First-principles data

## SbIn3S4Te2 in Cm
HSE06 hybrid DFT results
cell parameter a: 13.15 angstrom
unit-cell edge length b: 7.623 angstrom
cell parameter along the c axis: 8.272 angstrom
density ρ: 4.254 g/cm^3
mean NN distance: 2.535 angstrom
lattice angle β of the conventional cell: 126.9 degrees

## Mo3VSe4Te4 in Pm, uniaxial strain ε = -4.5% along [010]
r2SCAN+rVV10 results
cell parameter a: 6.000 angstrom
unit-cell edge length b: 3.278 angstrom
cell parameter along the c axis: 13.90 angstrom
density ρ: 7.081 g/cm^3
mean NN distance: 2.565 angstrom
shortest center-to-vertex distance in the Te coordination polyhedron: 2.689 angstrom

## Cs2CuAuI6 in I4/mmm
HSE06 hybrid DFT results
cell parameter a: 8.389 angstrom
cell parameter along the c axis: 12.30 angstrom
density ρ: 4.940 g/cm^3
mean NN distance: 2.909 angstrom

## AgTe2O5 in C2/c, +0.8% equibiaxial strain in (001)
r2SCAN+D3(BJ) results
cell parameter a: 12.65 angstrom
unit-cell edge length b: 5.375 angstrom
cell parameter along the c axis: 7.767 angstrom
density ρ: 6.122 g/cm^3
mean NN distance: 1.920 angstrom
shortest center-to-vertex distance in the O coordination polyhedron: 1.867 angstrom

## Co3CuAl4 in P2/m
r2SCAN meta-GGA results
cell parameter a: 4.059 angstrom
unit-cell edge length b: 2.801 angstrom
cell parameter along the c axis: 8.416 angstrom
density ρ: 6.102 g/cm^3
mean NN distance: 2.438 angstrom
lattice angle β of the conventional cell: 97.90 degrees

## Sr2MnGe2OS6 in P-421m, NM calculation
r2SCAN meta-GGA results
cell parameter a: 9.391 angstrom
cell parameter along the c axis: 6.144 angstrom
density ρ: 3.578 g/cm^3
mean NN distance: 2.207 angstrom
experimental value: Sr2MnGe2OS6 (tetragonal, P-421m): density = 3.45 g/cm³ (calculated from lattice parameters, X-ray); Sr2MnGe2OS6 (P-421m): a = 9.521, c = 6.2 Å (295 K, powder X-ray diffraction)

## indium disilicate in Fd-3m, at 10 gigapascals
HSE06 hybrid DFT results
cell parameter a: 9.308 angstrom
density ρ: 6.552 g/cm^3
mean NN distance: 1.840 angstrom
shortest center-to-vertex distance in the Si coordination polyhedron: 1.775 angstrom
longest Si bond length in the first coordination shell: 1.775 angstrom
volumetric change: -3.464 %
experimental value: In2Si2O7 (C2/m) at ambient pressure: density = 5112 kg/m³; In2Si2O7 (Fd-3m) at ambient pressure: a = 9.413 Å (powder, X-ray diffraction)

## CaSbAsO6 in P312
HSE06 hybrid DFT results
cell parameter a: 5.051 angstrom
cell parameter along the c axis: 5.092 angstrom
density ρ: 4.911 g/cm^3
mean NN distance: 1.919 angstrom

## Ba2SnIn in Cm, uniaxial strain ε = -4.5% along [100]
r2SCAN meta-GGA results
cell parameter a: 7.974 angstrom
unit-cell edge length b: 4.902 angstrom
cell parameter along the c axis: 9.814 angstrom
density ρ: 4.569 g/cm^3
mean NN distance: 3.146 angstrom
shortest center-to-vertex distance in the In coordination polyhedron: 2.871 angstrom

## C6H8Al2O4 in P-1
rVV10 results
cell parameter a: 4.991 angstrom
unit-cell edge length b: 5.058 angstrom
cell parameter along the c axis: 8.245 angstrom
density ρ: 1.675 g/cm^3
mean NN distance: 1.156 angstrom
shortest center-to-vertex distance in the Al coordination polyhedron: 1.757 angstrom

## BaIr2BAs in I4mm
r2SCAN meta-GGA results
cell parameter a: 4.001 angstrom
cell parameter along the c axis: 12.15 angstrom
density ρ: 10.37 g/cm^3
mean NN distance: 2.441 angstrom
shortest center-to-vertex distance in the As coordination polyhedron: 2.454 angstrom
longest As bond length in the first coordination shell: 2.454 angstrom

## BaPtNiAl5 in Imm2
r2SCAN meta-GGA results
cell parameter a: 4.129 angstrom
unit-cell edge length b: 7.202 angstrom
cell parameter along the c axis: 10.30 angstrom
density ρ: 5.701 g/cm^3
mean NN distance: 2.541 angstrom